cubic perovskite CsCdBr3 (space group Pm-3m), Au substituting for Cd, 25% Au
functional: HSE
remark: doubtful
computed widest gap near the Fermi level: 0.835 eV
measured: undoped CsCdBr3 (P63/mmc): optical gap 4.1 eV (experimental value quoted from earlier work)

rhombohedral Sb2Se3 (space group R-3m), sheet, 3 layers
functional: r²SCAN+rVV10
electron affinity: 4.92 eV
measured: Sb2Se3 (Pnma): electron affinity 4.15 eV

ScAlO3 (scandium orthoaluminate) (space group R3c), (11-20) surface plane, d_slab = 5.1 Å
functional: GGA-PBEsol
electron affinity: 2.90 eV

HfWO4 (space group P21)
functional: SevenNet-0 (machine-learned potential)
bulk modulus: 161 GPa